tetragonal RuAl₂(110) surface [I4/mmm], 13.3 Å thick film | hybrid DFT (HSE06) | work function: 4.59 eV
monoclinic Mg₂Sn₃O₈ [C2/m] | DFT (PBEsol) | volume: 12.5 Å³ per atom
CaF2-type CoSi₂, neutral missing silicon atom, supercell size: 24 atoms, chemical potential limit: Si-rich | DFT (LDA) | formation energy: 2.88 eV
AlTaO4 [C2/m], (001) surface, 18.4 Å film | DFT (PBEsol) | ionization energy: 6.91 eV
monoclinic Na₅InSe₂S₂ [P2₁] | MACE-MPA-0 (machine-learned potential) | shear modulus (Hill average): 9.33 GPa | Young's modulus (Hill average): 24.55 GPa | highest zone-centre vibration of the computed cell: 277.9 cm⁻¹ | energy of mixing from Na5InS4 and Na5InSe4 in the P21/m structure: 0.309 meV/atom | Poisson's ratio (Hill average): 0.316 | longitudinal speed of sound in a polycrystal: 3.450 km/s
triclinic Mg₁₆In₂Al₃Sn₃ [P1], dopants far apart | DFT (PBE) | density of states within about 0.4 eV of the Fermi level: 0.414 states/eV per atom | interaction energy of the pair (negative for attraction): -0.034 eV
hexagonal Na₉Cd₂Ag₁₆ [P6̄2m], dopants far apart | DFT (PBEsol) | density of states within about 0.4 eV of the Fermi level: 0.270 states/eV per atom
alpha-Si₃N₄ [P31c] | HSE06@PBE | calculated widest gap near the Fermi level: 6.132 eV | calculated gap between filled and empty levels: 6.132 eV; vs observed: optical gap 5.6 eV (powder, diffuse reflectance edge)
Te-I, bismuth on a lattice site, (0001)-oriented, in-plane biaxial strain of +1.2%, 1 of 27 sites doped | PET-OMat-S (machine-learned potential) (remark: doubtful: it includes the strain energy of another functional's geometry) | substitution energy: 0.14 eV
cubic MnSe(001) surface [Fm3̄m], 7.9 Å thick film | DFT (PBEsol) (remark: not the ground state) | work function: 4.35 eV
2H-WS2 [P63/mmc], under +2.4% of biaxial strain in the (0001) plane | hybrid DFT (HSE06) | calculated widest gap near the Fermi level: 1.326 eV | calculated gap between filled and empty levels: 1.326 eV; vs observed: unstrained WS2 (2H, P63/mmc): band gap 1.35 eV (bulk)
α-cristobalite SiO2 [P41212] | PBE0@PBE | calculated widest gap near the Fermi level: 8.322 eV | calculated gap between filled and empty levels: 8.322 eV; vs observed: SiO2 (phase not stated): band gap 9.0 eV (indirect)
Pb4CdSe5 [I4/mmm], Al substituting for Pb (site 1 of 2), 25% Al | DFT (PBEsol) | lattice constant a: 4.201 Å | lattice constant c: 29.05 Å | mean distance from the doped site to its 6 nearest neighbours: 2.837 Å | change in volume per atom: -6.278 %
rhombohedral In₈PN₃As₄ [R3m] | PET-OMAD-S (machine-learned potential) | shear modulus (Hill average): 24.41 GPa | Young's modulus (Hill average): 65.55 GPa | elastic constant C11: 103.3 GPa | elastic constant C12: 48.64 GPa | elastic constant C13: 48.20 GPa | elastic constant C33: 130.8 GPa
rhombohedral Cr₃Mo₃Si₂ [R32] | DFT (PBEsol) (remark: doubtful: it includes the strain energy of another functional's geometry) | formation energy: -0.33 eV per atom
MgZnO2 [P3m1], Cl substituting for O (next to 3 Mg and 1 Zn), 1 in 18 | DFT (PBE) | lattice constant a: 3.345 Å | lattice constant c: 5.284 Å | mean distance from the doped site to its 4 nearest neighbours: 2.422 Å | change in volume per atom: 4.419 %
anatase-type ZrO₂(001) surface, 13.5 Å thick film | DFT (PBE) | mean distance to the nearest neighbour: 2.084 Å | distance between the film's outermost nuclei: 11.80 Å | shortest distance between two atoms: 2.078 Å
orthorhombic HfTiSi₄(010) surface [Amm2], 3.6 Å thick film | DFT (PBEsol) | work function: 4.46 eV
Hf₂Zr₂S₅Se₃, two-dimensional (2D) nanosheet | DFT (PBEsol) | electron affinity: 5.30 eV
monoclinic HfTiSe₄(010) surface [Pc], 19.4 Å thick film | DFT (r2SCAN) (remark: doubtful: it includes the strain energy of another functional's geometry) | surface energy: 0.84 J/m²
monoclinic Bi₅SbAs₆ [Cm] | DFT (PBE) | density of states within about 0.4 eV of the Fermi level: 0.216 states/eV per atom | energy of mixing from SbAs and BiAs in the C2/m structure: 1.211 meV/atom
trigonal HgTe(101̄0) surface [P3₂21], 9.1 Å thick film | DFT (PBEsol) | mean distance to the nearest neighbour: 2.770 Å | distance between the film's outermost nuclei: 9.357 Å | shortest distance between two atoms: 2.691 Å
WMoTe₃Se, two-dimensional (2D) nanosheet | MACE-MPA-0+D3(BJ) (machine-learned potential) | energy of mixing from WMoSe4 and WMoTe4 as such sheets: 10.57 meV/atom
orthorhombic Cu₅PdP₂As₂ [Fmm2] | DFT (PBEsol) | density: 6.543 g/cm³ | mean distance to the nearest neighbour: 2.308 Å | lattice constant a: 7.524 Å | lattice constant b: 7.748 Å | lattice constant c: 11.07 Å | mean distance from Cu to its 6 nearest neighbours: 2.483 Å